Simulation summary

formula	symmetry	system	method	remark	calculated bandgap energy [eV]	observed
Mg2Cd4S3Se3	Cm	on the lattice of Mg2Pb4S3Se3	HISS	-	1.81	-
trigonal In2Al4P3As3	#156	+1% (0001) biaxial strain	HSE06	-	1.47	-
monoclinic Ag2In2TeSe3	#5	-	HSE06	-	0.94	-
orthorhombic Mn2RhB2	#65	+4.5% [010]/[001] shear strain	HSE06	-	0.00	-
monoclinic In2Ga5Sb4As3	#8	-	r²SCAN	doubtful: the gap is so narrow that the bands may be crossed or inverted	0.14	-
tetragonal Hf2Sn	#139	-	rSCAN	-	0.00	-
trigonal ordered ZnS0.5Te0.5	#156	biaxially strained by +2.4% in the (11-20) plane, cell otherwise fixed	HISS	-	1.32	unstrained ZnS0.5Te0.5 (alloy): band gap = 2.36 eV
monoclinic HfTaWMo	#6	at the lattice parameters of TiTaWMo	HSE12s	-	0.00	-
orthorhombic Rb2K2SeS	#31	biaxially strained by +1% in the (010) plane, cell otherwise fixed	HSE06	-	3.00	-
B1 CaTe	-	+3% (110) biaxial strain	OFR2	-	1.65	unstrained CaTe (Fm-3m): optical gap = 4.1 eV
tetragonal Hf2MnIr	#139	-	r²SCAN	-	0.00	-
orthorhombic HfGe2	#63	[001] axis strained uniaxially by +1%	HSE06	-	0.00	unstrained HfGe2 (Cmcm): band gap = 0 eV (a metal, no gap)